DFT results

| Formula | Space group | System | Theory | Computed E_gap [eV] | expt. |
|---|---|---|---|---|---|
| InGaN2 | R3m | at 4 GPa | SCAN | 0.53 | In0.5Ga0.5N (alloy, wurtzite, P63mc): band gap 1.75 eV (film, 295 K, optical absorption) |
| Mo4W5 | P-3m1 | at the lattice parameters of Ta4W5 | HSE06 | 0.00 | - |
| Ti6ZnAl | Pm-3 | - | HSEsol | 0.00 | - |
| Ta2Nb2AsN3 | Pmm2 | biaxially strained by -1.6% in the (001) plane | PBEsol | 0.00 | - |